A freestanding sheet of ordered In$_{0.5}$Ga$_{0.5}$S$_{0.5}$Se$_{0.5}$ (P3m1) (4L) was studied in MS2, where its computed electronic band gap equals 1.2 eV. Within DFT-PBEsol, a film with its surfaces parallel to the (0001) planes of Zr (zirconium) (t ≈ 13 Å, outermost Zr atoms replaced with Nb) is found to have a computed electronic band gap of 0.0 eV. Within DFT-PBEsol, CoIr3Ga12 (Amm2) is found to have a computed electronic band gap of 0.0 eV. Within HSEsol, a freestanding sheet of Sn$_{4}$PbGe$_{3}$Se$_{8}$ is found to have a computed electronic band gap of 1.5 eV. Within DFT-PBEsol, a (100) film of BaSi (about 7 Å thick, with Sr for the outermost Ba) is found to have a computed electronic band gap of 0.0 eV. Within optB88-vdW, a film with its surfaces parallel to the (001) planes of SrS (strontium sulphide) (thickness ≈ 9 Å) is found to have a computed electronic band gap of 2.5 eV. Within DFT (r2SCAN), BaSrTi2O6 (Fm-3m) is found to have a computed electronic band gap of 2.2 eV. Experimentally, Ba0.5Sr0.5TiO3 (alloy, Pm-3m) has an optical gap of 3.2 eV (film, spin-coated at 8000 rpm on Si, annealed at 850 C, Tauc plot from reflectance). a (10$\bar{1}$0)-oriented PtSeTe surface (P$\bar{3}$m1) (t$_{film}$ = 6.8 Å) was studied in DFT-PBEsol, where its computed electronic band gap equals 0.0 eV. a (11$\bar{2}$0)-oriented rhombohedral germanium monoselenide surface (t$_{film}$ = 3.9 Å) was studied in HSE06@PBE, where its computed electronic band gap equals 1.6 eV. As measured, bulk GeSe (orthorhombic, Pnma) has a band gap of 1.16 eV. a (10$\bar{1}$0)-oriented ordered Mg$_{0.5}$Zn$_{0.5}$O surface (R$\bar{3}$m) (t$_{film}$ = 4.4 Å) was studied in HSE06@PBE, where its computed electronic band gap equals 2.5 eV. Experiment gives Mg0.5Zn0.5O (alloy) a band gap of 4.5 eV (film). Within HSE06@PBE, a (001)-oriented alpha-PbO2-type stannic oxide surface (t$_{film}$ = 10.6 Å) is found to have a computed electronic band gap of 1.9 eV. As measured, SnO2 (Pbcn) has a band gap of 3.74 eV (film, optical transmission). A freestanding sheet of Mn$_{2}$SbPSe$_{6}$ was studied in PW91, where its computed electronic band gap equals 0.0 eV. Within PBE0@PBE, a freestanding sheet of PbSnO$_{2}$ (P4/nmm) (1 layer thick) is found to have a computed electronic band gap of 4.2 eV. Within PBE+D3(BJ), a (10$\bar{1}$0)-oriented wurtzite cadmium(II) sulfide surface (P6$_{3}$mc) (t$_{film}$ = 7.1 Å) is found to have a computed electronic band gap of 1.7 eV. Measurements on bulk CdS (P63mc) find a band gap of 2.42 eV. Fe$_{3}$NiAs$_{8}$ (P2/m) was studied in AM05, where its computed electronic band gap equals 0.0 eV. Within DFT (r2SCAN), CaBeTiPb2 (P4/nmm) is found to have a computed electronic band gap of 0.0 eV. The (110) surface of LaSb2 (Cmce) (6.6 Å film) was studied in WC, where its computed electronic band gap equals 0.0 eV. Experimentally, bulk LaSb2 (Cmce) has a band gap of 0 eV (a metal, no gap). Li$_{8}$SO$_{3}$ (Pm$\bar{3}$m) was studied in HSE06@PBE, where its computed electronic band gap equals 4.7 eV. Within PBEsol+D3(BJ)-ATM, Rh (Fm-3m) is found to have a computed electronic band gap of 0.0 eV. Experimentally, it has a band gap of 0 eV (a metal, no gap). A (100) film of Mn2AlSb (about 10 Å thick (on the ordered crystal's own axes), with As for the outermost Sb) was studied in DFT (r2SCAN), where its computed electronic band gap equals 0.0 eV. a (100)-oriented ordered AlP$_{0.5}$As$_{0.5}$ surface (P$\bar{4}$m2) (t$_{film}$ = 17.9 Å) was studied in DFT-PBE, where its computed electronic band gap equals 1.0 eV. The (111) surface of W (tungsten) (t$_{film}$ = 12.9 Å) was studied in LDA (VWN), where its computed electronic band gap equals 0.0 eV. As measured, bulk W (Im-3m) has a band gap of 0 eV (a metal, no gap). calcite-type zinc carbonate was studied in PBE0@PBE, where its computed electronic band gap equals 6.7 eV. a (010)-oriented RhCoPt$_{2}$ surface (C2/m) (t$_{film}$ = 5.4 Å) was studied in DFT-PBEsol, where its computed electronic band gap equals 0.0 eV. CaCl$_{2}$ (calcium chloride) (R$\bar{3}$m) was studied in GLLB-SC, where its computed electronic band gap equals 9.0 eV. As measured, CaCl2 (Pnnm) has a band gap of 10.5 eV (single crystal, XPS and quantum yield). A (100) film of Li2VO2F (about 9 Å thick (on the ordered crystal's own axes), with Ni for the outermost V) was studied in DFT (r2SCAN), where its computed electronic band gap equals 0.0 eV. Within DFT-PBE, a (010)-oriented h-TiAl$_{2}$ surface (t$_{film}$ = 17.9 Å) is found to have a computed electronic band gap of 0.0 eV. Within B3LYP, Al$_{5}$InP$_{3}$As$_{3}$ (Cm) is found to have a computed electronic band gap of 2.8 eV. Within PBE+D3(BJ), a (110)-oriented cubic boron arsenide surface (F$\bar{4}$3m) (t$_{film}$ = 13.5 Å) is found to have a computed electronic band gap of 0.3 eV. Measurements on BAs (cubic, F-43m) find a band gap of 2.1 eV (single crystal, (110) face, approximate, interior of cleaved surface, p-type, possible tip-induced band bending, scanning tunnelling spectroscopy). Within optB88-vdW, a sheet of Bi2SSeTe (R3m) (3 layers) is found to have a computed electronic band gap of 0.2 eV. YScTa$_{2}$O$_{8}$ (P2) was studied in hybrid DFT (HSE06), where its computed electronic band gap equals 5.8 eV. a (11$\bar{2}$0)-oriented ordered Hg$_{0.5}$Zn$_{0.5}$Se$_{0.5}$Te$_{0.5}$ surface (R3m) (t$_{film}$ = 8.6 Å) was studied in HSEsol, where its computed electronic band gap equals 1.7 eV.